Calculated properties

| compound | symmetry | case | theory | remark | result | measured |
|---|---|---|---|---|---|---|
| InGa3TeSe3 | P3m1 | - | hybrid DFT (HSE06) | - | calculated smallest direct gap 0.603 eV | - |
| Cs4HFBr2 | Cmmm | - | HSEsol | - | calculated band gap 4.05 eV | - |
| MgPd6Au | P4/mmm | under biaxial strain of +3% in the (110) plane | DFT-PBEsol | - | lattice constant a 3.923 Å; lattice constant c 8.083 Å; density 11.50 g/cm³; mean distance to the nearest neighbour 2.698 Å; shortest distance from Pd to its first shell of neighbours 2.698 Å; longest distance from Pd to its first shell of neighbours 2.847 Å | - |
| NbSSe | P-3m1 | - | PW91 | - | density of states within about 0.2 eV of the Fermi level 0.912 states/eV per atom | - |
| Cd2PCl | R-3m | - | AM05 | - | energy of formation -0.34 eV/atom | - |
| ZrMoN2 | P-3m1 | under biaxial strain of -3% in the (0001) plane | DFT-PBE | - | lattice constant a 2.881 Å; lattice constant c 5.935 Å; density 8.375 g/cm³; mean distance to the nearest neighbour 2.200 Å; shortest distance from Zr to its first shell of neighbours 2.290 Å; longest distance from Zr to its first shell of neighbours 2.290 Å | - |
| NbSn3Se8 | P-6m2 | with the lattice vectors of NbMo3Se8 | DFT (r2SCAN) | - | density of states within about 0.4 eV of the Fermi level 0.635 states/eV per atom | - |
| NaScZr2O6 | I-42m | - | BLYP | doubtful: it includes the strain energy of another functional's geometry | energy of formation -3.26 eV/atom | - |
| In5GaP6 | P3m1 | +1.5% uniaxial strain along [0001], other dimensions held | DFT-PBEsol | - | hole mass (harmonic mean over directions) 0.110 m_e; energy relative to the unstrained cell 2.188 meV/atom; uniaxial stress, positive in tension 1.935 GPa | - |
| TiMoN2O2 | C2/m | under biaxial strain of -1% in the (010) plane | DFT (LDA) | - | calculated band gap 1.51 eV | - |
| Ti2HfO5 | Cm | -2.4% biaxial strain in the (001) plane | DFT-PBEsol | - | density of states within about 0.4 eV of the Fermi level 0.307 states/eV per atom; energy relative to the unstrained cell 15.93 meV/atom; mean in-plane stress, positive in tension -9.465 GPa | - |
| Ta2Nb2VMoN6 | P-6 | +2% [0001] uniaxial strain | DFT-PBEsol | - | volume 10.9 Å³/atom | - |
| CaPtF6 | R-3 | - | DFT-PBE | - | calculated smallest direct gap 2.539 eV | - |
| Sn5C4Ge | R3m | - | DFT-PBE | - | calculated band gap 0.00 eV | - |
| cubic BaTiO3 | - | under biaxial strain of -3% in the (111) plane | DFT-PBEsol | - | volume 12.1 Å³/atom | unstrained BaTiO3 (Pm-3m): volume = 12.89 Å³/atom (diffraction) |
| KRbH2 | P4/mmm | - | DFT (r2SCAN) | without LO-TO splitting | top optical phonon 798 cm-1 | - |